{"formula": "tetragonal Ga₃AsSb₂", "sg": "I4̄m2, No. 119", "xc": "DFT (LDA)", "volume [Å³/atom]": 26}
{"formula": "orthorhombic Hf₂GeNbO₈", "sg": "Pmm2, No. 25", "case": "on the lattice of Hf2ZrNbO8", "xc": "DFT-PBEsol", "mean distance to the nearest neighbour [Å]": 2.009, "mean distance from the Ge site to its 4 nearest neighbours [Å]": 2.013}
{"formula": "NbHf3O8", "sg": "C222", "xc": "PET-MAD-S 1.6 (machine-learned potential)", "volume [Å³/atom]": 14}
{"formula": "HfTiV2O8", "sg": "P2", "case": "at 1.5 GPa", "xc": "DFT-r2SCAN", "net moment [μB/atom]": 0.2}
{"formula": "Ge5As3", "sg": "Pm-3m", "xc": "DFT-PBE", "volume [Å³/atom]": 20}
{"formula": "rock-salt TiN", "sg": "Fm3̄m, No. 225", "case": "-2% biaxial strain in the (001) plane", "xc": "RPBE", "calculated band gap [eV]": 0.0, "experiment": "unstrained TiN (rock-salt (B1), Fm-3m): band gap = 0 eV (a metal, no gap)"}
{"formula": "GaTe", "case": "sheet, +6% biaxial strain in its plane", "xc": "WC", "remark": "without LO-TO splitting", "top optical phonon [cm-1]": 268}
{"formula": "tetragonal strontium lead titanium oxide SrPbTi₂O₆", "sg": "P4/mmm, No. 123", "case": "+1% biaxial strain in the (001) plane", "xc": "DFT-r2SCAN", "remark": "doubtful", "mean electron mass [m_e]": 0.68}
{"formula": "cubic ordered Mg₀.₅Cd₀.₅Ga₂O₄", "sg": "F4̄3m, No. 216", "case": "+2% uniaxial strain along [110]", "xc": "AM05", "calculated band gap [eV]": 2.3}
{"formula": "rhombohedral ordered CdS₀.₅Se₀.₅", "sg": "R3m, No. 160", "case": "-1% biaxial strain in the (0001) plane", "xc": "Stillinger-Weber (force field)", "remark": "without LO-TO splitting", "top optical phonon [cm-1]": 367}
{"formula": "TlCl", "sg": "Cmcm", "case": "+1% biaxial strain in the (100) plane, other dimensions held", "xc": "DFT-PBE", "remark": "doubtful", "mean electron mass [m_e]": 0.30, "experiment": "unstrained TlCl (Pm-3m): electron mass = 0.56 m_e (polaron mass, cyclotron resonance)"}
{"formula": "TiNb3Ru8Al4", "sg": "R-3m", "xc": "DFT-PBEsol", "energy of formation [eV/atom]": -0.7}
{"formula": "cubic intermetallic MnCoSn₂", "sg": "Fm3̄m, No. 225", "case": "-2.4% biaxial strain in the (111) plane", "xc": "DFT (LDA)", "remark": "not the ground state", "net moment [μB/atom]": 0.0}
{"formula": "ordered MoSe₀.₅S₁.₅", "case": "sheet, +0.8% biaxial strain in its plane", "xc": "GFN1-xTB (tight binding)", "remark": "without LO-TO splitting", "top optical phonon [cm-1]": 390}
{"formula": "orthorhombic ordered Hf₀.₅Ti₀.₅WO₄", "sg": "Pmmm, No. 47", "case": "-0.8% biaxial strain in the (010) plane", "xc": "LAK", "density of states within about 0.4 eV of the Fermi level [states/eV per atom]": 0.558}
{"formula": "NbMoN2", "sg": "P3m1", "xc": "DFT-PBEsol", "density of states within about 0.2 eV of the Fermi level [states/eV per atom]": 0.595, "mean Fermi velocity [10⁵ m/s]": 3.260}
{"formula": "monoclinic silver sulfide AgS", "sg": "C2/c, No. 15", "case": "-1.6% biaxial strain in the (001) plane", "xc": "DFT-PBEsol", "density of states within about 0.2 eV of the Fermi level [states/eV per atom]": 0.363, "mean Fermi velocity [10⁵ m/s]": 5.918, "energy relative to the unstrained cell [meV/atom]": 2.018, "mean in-plane stress, positive in tension [GPa]": -0.990}
{"formula": "molybdenum telluride MoTe₂", "case": "sheet, +6% uniaxial strain along a shortest lattice vector, other dimensions held", "xc": "DFT-PBE", "remark": "doubtful", "density of states within about 0.2 eV of the Fermi level [states/eV per atom]": 0.161}
{"formula": "orthorhombic intermetallic Pt₃Ni₃Al₂", "sg": "Pmmm, No. 47", "case": "+2.4% biaxial strain in the (001) plane", "xc": "DFT-PBE", "density of states within about 0.2 eV of the Fermi level [states/eV per atom]": 0.756, "spin polarisation near the Fermi level [%]": -38.79, "largest spin moment on one atom [μB]": 0.409, "energy relative to the unstrained cell [meV/atom]": 10.17, "mean in-plane stress, positive in tension [GPa]": 4.972}
{"formula": "tetragonal Ba₂F₂ClI", "sg": "P4mm, No. 99", "case": "-0.5% uniaxial strain along [110]", "xc": "DFT-PBEsol", "lowest optical phonon at the zone centre (negative if imaginary) [cm⁻¹]": 61.23, "mean electronic relative permittivity": 3.366}
{"formula": "hexagonal zirconium aluminum carbide Zr₂Al₃C₄", "sg": "P6₃/mmc, No. 194", "case": "+4.5% shear strain between [0001] and [11-20]", "xc": "WC", "density of states within about 0.4 eV of the Fermi level [states/eV per atom]": 0.114}
{"formula": "PbSnO2", "case": "sheet, +0.75% uniaxial strain along a shortest lattice vector", "xc": "DFT-PBEsol", "mean distance to the nearest neighbour [Å]": 2.251, "height between the outermost atoms [Å]": 2.383, "shortest distance from O to its first shell of neighbours [Å]": 2.235, "longest distance from O to its first shell of neighbours [Å]": 2.297, "transverse strain in the plane [%]": -0.762}
{"formula": "tetragonal intermetallic FeAg", "sg": "P4/mmm, No. 123", "case": "on the lattice of FePt", "xc": "EAM (force field)", "lowest optical phonon at the zone centre (negative if imaginary) [cm⁻¹]": 194.8}
{"formula": "tetragonal InAgSi₂O₆", "sg": "I4̄2m, No. 121", "case": "at 12 GPa", "xc": "DFT-PBE", "volume [Å³/atom]": 9}
{"formula": "NaCl-type MgTe", "case": "-1% uniaxial strain along [111]", "xc": "PET-OMAD-S+D3(BJ) (machine-learned potential)", "volume [Å³/atom]": 24, "experiment": "unstrained MgTe (P63mc): volume = 33.00 Å³/atom (diffraction)"}
{"formula": "MgCdPb2O4", "sg": "Pm", "case": "+1.8% shear strain between [001] and [010]", "xc": "mBJ", "mean electron mass [m_e]": 0.65}
{"formula": "cubic intermetallic V₃Al", "sg": "Pm3̄n, No. 223", "xc": "DFT-PBEsol", "density of states within about 0.2 eV of the Fermi level [states/eV per atom]": 1.842, "spin polarisation near the Fermi level [%]": 1.81, "largest spin moment on one atom [μB]": 0.125}
{"formula": "SbB3N4", "sg": "Pmm2", "case": "at 1.5 GPa", "xc": "LAK", "density of states within about 0.4 eV of the Fermi level [states/eV per atom]": 0.088}
{"formula": "rhombohedral ordered Mg₀.₅Hg₀.₅S", "sg": "R3m, No. 160", "case": "-3% biaxial strain in the (0001) plane", "xc": "PET-MAD-S 1.6 (machine-learned potential)", "lowest optical phonon at the zone centre (negative if imaginary) [cm⁻¹]": 42.20}
{"formula": "orthorhombic intermetallic Au₂CuInSn₄", "sg": "Pmn2₁, No. 31", "case": "at 1.5 GPa", "xc": "DFT-PBE", "density of states within about 0.4 eV of the Fermi level [states/eV per atom]": 0.385}
{"formula": "tetragonal indium aluminum antimonide In₅AlSb₆", "sg": "P4̄m2, No. 115", "case": "at 6 GPa", "xc": "HSE06@PBE", "calculated smallest direct gap [eV]": 1.189}
{"formula": "Ti2WMoSi4", "sg": "Pmm2", "case": "+3% biaxial strain in the (001) plane, other dimensions held", "xc": "DFT-PBE", "density of states within about 0.2 eV of the Fermi level [states/eV per atom]": 0.442}